Computed values

* orthorhombic V$_{6}$Fe$_{12}$Ga$_{5}$Ge (space group Cmmm, #65): PBEsol+DMFT at 600 K with a fixed double counting percentage of magnetic-ion-derived states at the poorer edge of the DMFT gap E$_{g}$, reported as 0 if E$_{g}$ is zero or set by a wide band 0.00 %, DMFT average long-lived local moment per Fe atom 0.28 μ_B
* Pt4AsS3 (space group P-42m): r²SCAN formation energy from the elements -0.4 eV per atom
* Sc6Co8Ir8Si7 (space group Fm-3m), (100) surface: r²SCAN surface energy σ 2.2 J/m²
* (211) tetragonal ZrNbFe$_{4}$Sn$_{2}$ surface (space group P4/mmm, #123): r²SCAN+rVV10 surface energy σ 2.1 J/m²
* monoclinic Mo$_{3}$Te$_{5}$ (space group Pm, #6): r²SCAN+rVV10 mean atomic volume 26 Å^3/atom
* rhombohedral AlTiN$_{2}$ (space group R-3m, #166): r²SCAN magnetic moment 0.0 Bohr magnetons per atom
* GeAs2S5 (space group Pnna): r²SCAN+rVV10 magnetic moment 0.0 Bohr magnetons per atom
* triclinic In$_{2}$WO$_{3}$ (space group P-1, #2): r²SCAN mean atomic volume 16 Å^3/atom
* monoclinic Zn$_{2}$P$_{2}$S$_{6}$ (space group C2/m, #12): HSE06 calculated band gap 3.2 eV; vs experimental value: band gap 3.4 eV
* Sr2TiSiO6 (space group C2): r²SCAN mean atomic volume 14 Å^3/atom
* ScSn3Bi5 (space group P3m1): r²SCAN+rVV10 formation energy from the elements -0.2 eV per atom
* tetragonal CoRhPt (space group I4mm, #107): r²SCAN maximum on-site magnetic moment 2.29 μ_B, saturation magnetisation μ_0M_s 1.00 T, magnitude of the spin polarisation of the Fermi-level density of states 39 %, ferromagnetic stabilization energy relative to the lowest competing magnetic order 47.7 meV per magnetic atom